compound; space group; system; experiment; theory; remark; result
NdTe; Fm-3m; -; -; MACE-MPA-0 (machine-learned potential); -; bulk modulus 57 GPa
tausonite (SrTiO3); -; +1.5% shear strain between [110] and [001]; unstrained SrTiO3 (cubic perovskite, Pm-3m): highest zone-centre phonon = 546 cm⁻¹ (earlier experimental reports); rigid-ion Morse (force field); without LO-TO splitting; highest zone-center phonon 698 cm-1
ZrTi3O8; #115; -1.2% biaxial strain in the (110) plane; -; DFT (PBE); -; calculated smallest direct gap 2.171 eV
Rb4SeS4; #215; +1.5% shear strain between [110] and [001]; -; DFT (PBE); -; "energy relative to the unstrained cell 0.128 meV/atom; shear stress 0.076 GPa"